First-principles data

[PBEsol] In3PAsSb in Imm2, (010) surface plane, 4.4 Å film: surface energy = 0.45 J/m2
[HSEsol] Sb2SeTe2 in P1: theoretical widest gap near the Fermi level = 0.414 eV, theoretical gap between filled and empty levels = 0.414 eV; vs measured: Sb2SeTe2 (R-3m): band gap = 0.34 eV (296 K, optical transmission)